Simulation summary

cubic BaMoSe3 (space group Pm-3m, no. 221) by DFT-r2SCAN -> incompressibility 77 GPa
Pd8Ni3Pt (space group P1), +1.6% uniaxial strain along [100] by DFT-r2SCAN -> density of states N(E) averaged over approximately EF ± 0.4 eV 0.951 states/eV per atom, spin polarisation near the Fermi level -43.33 %, largest single-site spin moment (m_max) 1.209 μB, strain energy 1.441 meV per atom, σ (uniaxial, tension positive) 1.947 GPa
orthorhombic Y6Rh2Al5InGe4 (space group Amm2, no. 38) by DFT-HSE06 -> volume per atom 19.9 A^3/atom
SrRuO3 (space group P63mc), at 15 GPa by DFT-r2SCAN -> volume per atom 11.7 A^3/atom [experimental value: SrRuO3 (Pnma) at ambient pressure: volume 12.08 Å³/atom (diffraction)]
TiNbZn4 (space group F-43m) by TASK -> density of states N(E) averaged over approximately EF ± 0.2 eV 0.914 states/eV per atom
rhombohedral Pd2NiSi4 (space group R-3m, no. 166) by SevenNet-l3i5 (machine-learned potential) -> volume per atom 14.9 A^3/atom
triclinic Sr2Sb3AsP2 (space group P1, no. 1) by PET-OMat-S (machine-learned potential) (remark: without LO-TO splitting) -> highest-frequency Γ mode without LO–TO splitting 414 cm^-1
FeAu2In (space group Pmmm), -1.5% uniaxial strain along [100] by PBEsol+DMFT -> calculated band gap 0.00 eV
monoclinic CuCo2CrO4 (space group C2/m, no. 12), +2.4% biaxial strain in (001), no Poisson relaxation by DFT-PBEsol -> density of states N(E) averaged over approximately EF ± 0.2 eV 0.257 states/eV per atom, spin polarisation near the Fermi level 9.18 %, largest single-site spin moment (m_max) 3.385 μB, strain energy 17.29 meV per atom, mean in-plane normal stress in the tension-positive convention 11.29 GPa
monoclinic Cd4Cu2S5O (space group C2/m, no. 12), P = 7.5 GPa by DFT-PBEsol -> a-axis lattice constant 5.377 Å, unit-cell parameter b 13.76 Å, length of lattice vector c 5.388 Å, crystallographic density Dx 6.376 g cm⁻³, mean nearest-neighbor separation 2.268 Å, min. S–1NN distance 2.236 Å
trigonal SnPt2S3Se3 (space group P3m1, no. 156) by DD-RSH-CAM+SOC -> calculated lowest direct bandgap 1.531 eV
TaIr2 (space group Cmcm) by BLYP (remark: doubtful: it includes the strain energy of another functional's geometry) -> E_f -0.59 eV atom⁻¹